r2SCAN meta-GGA run on Mg2PbS3 (P-3m1, trigonal), biaxial ε∥ = +2%, (0001) plane finished: unit-cell parameter a = 3.904 Å, unit-cell parameter c = 9.531 Å, crystal density = 4.646 g/cm^3, ⟨dNN⟩ = 2.707 Å, shortest S–neighbor distance in the first coordination shell = 2.651 Å, first-shell S bond distance (max.) = 2.955 Å
r2SCAN meta-GGA run on Hg3SSe2 (P3m1, trigonal), at p = 8 GPa finished: unit-cell parameter a = 4.133 Å, unit-cell parameter c = 20.49 Å, crystal density = 8.672 g/cm^3, ⟨dNN⟩ = 2.530 Å, shortest Hg–neighbor distance in the first coordination shell = 2.471 Å, first-shell Hg bond distance (max.) = 2.588 Å
r2SCAN meta-GGA run on HfV2Rh9 (P-3m1, trigonal) finished: unit-cell parameter a = 5.409 Å, unit-cell parameter c = 6.615 Å, crystal density = 11.95 g/cm^3, ⟨dNN⟩ = 2.659 Å, shortest V–neighbor distance in the first coordination shell = 2.662 Å, first-shell V bond distance (max.) = 2.706 Å
DFT (PBEsol) run on GeS2 (Ibam, orthorhombic) (remark: doubtful) finished: unit-cell parameter a = 6.670 Å, b = 8.407 Å
DFT (PBEsol) run on LaNi2B2C (I4/mmm, tetragonal) finished: unit-cell parameter a = 3.747 Å, unit-cell parameter c = 9.724 Å, crystal density = 7.054 g/cm^3, ⟨dNN⟩ = 1.886 Å; vs lab value: a = 3.801 Å (298 K)
r2SCAN meta-GGA run on MgZn4S3Te2 (Imm2, orthorhombic), under uniaxial strain of -2% in the [100] direction finished: unit-cell parameter a = 3.974 Å, b = 4.083 Å, unit-cell parameter c = 28.91 Å, crystal density = 4.511 g/cm^3, ⟨dNN⟩ = 2.428 Å, shortest Te–neighbor distance in the first coordination shell = 2.593 Å
r2SCAN meta-GGA run on zincblende AlAs finished: unit-cell parameter a = 5.678 Å, crystal density = 3.697 g/cm^3, ⟨dNN⟩ = 2.459 Å, shortest As–neighbor distance in the first coordination shell = 2.459 Å, first-shell As bond distance (max.) = 2.459 Å; vs lab value: a = 5.66 Å (cubic, single crystal, 300 K), density 3.7 g/cm³
DFT (PBEsol) run on Zr2N (Pnnm, orthorhombic) finished: unit-cell parameter a = 5.355 Å, b = 5.382 Å, unit-cell parameter c = 3.274 Å, crystal density = 6.915 g/cm^3, ⟨dNN⟩ = 2.249 Å
r2SCAN meta-GGA run on BaSrIn2N2 (Imma, orthorhombic) finished: unit-cell parameter a = 5.618 Å, b = 5.701 Å, unit-cell parameter c = 16.81 Å, crystal density = 5.952 g/cm^3, ⟨dNN⟩ = 2.265 Å
r2SCAN meta-GGA run on BaAlSiF (P4/nmm, tetragonal) finished: unit-cell parameter a = 4.201 Å, unit-cell parameter c = 9.887 Å, crystal density = 4.024 g/cm^3, ⟨dNN⟩ = 2.597 Å
r2SCAN meta-GGA run on ZnSeF (C2, monoclinic) finished: unit-cell parameter a = 8.451 Å, b = 6.362 Å, unit-cell parameter c = 5.933 Å, crystal density = 4.309 g/cm^3, ⟨dNN⟩ = 2.085 Å, average distance from Se to its 3 nearest neighbors = 2.417 Å
r2SCAN meta-GGA run on Ba2InO3Br (P4/nmm, tetragonal), biaxial ε∥ = -1%, (001) plane finished: unit-cell parameter a = 4.218 Å, unit-cell parameter c = 15.80 Å, crystal density = 6.112 g/cm^3, ⟨dNN⟩ = 2.432 Å, shortest In–neighbor distance in the first coordination shell = 2.093 Å, first-shell In bond distance (max.) = 2.140 Å
r2SCAN meta-GGA run on VIr3 (P63/mmc) finished: unit-cell parameter a = 5.425 Å, unit-cell parameter c = 4.325 Å, crystal density = 18.91 g/cm^3, ⟨dNN⟩ = 2.666 Å
r2SCAN meta-GGA run on B1 YS finished: unit-cell parameter a = 5.524 Å, crystal density = 4.768 g/cm^3, ⟨dNN⟩ = 2.762 Å, average distance from Y to its 6 nearest neighbors = 2.762 Å; vs lab value: a = 5.5 Å (NaCl structure), density 4.95 g/cm³ (cubic, theoretical density)
r2SCAN meta-GGA run on Hf3TiPd2 (P4mm, tetragonal), biaxial ε∥ = -0.8%, (001) plane finished: unit-cell parameter a = 3.197 Å, unit-cell parameter c = 10.80 Å, crystal density = 11.97 g/cm^3, ⟨dNN⟩ = 2.829 Å, shortest Hf–neighbor distance in the first coordination shell = 2.860 Å, first-shell Hf bond distance (max.) = 3.547 Å
HSE06 hybrid DFT run on Rb3BAs2 (C2/c, monoclinic), at p = 1.5 GPa finished: unit-cell parameter a = 9.589 Å, b = 9.241 Å, unit-cell parameter c = 9.458 Å, crystal density = 3.541 g/cm^3, ⟨dNN⟩ = 2.556 Å, shortest As–neighbor distance in the first coordination shell = 1.860 Å; vs lab value: Rb3BAs2 (C2/c): a = 9.772, b = 9.443, c = 9.649 Å (on the paper's own axes); Rb3BAs2 (monoclinic, C2/c) at ambient pressure: density 3.334 g/cm³ (single crystal, X-ray density)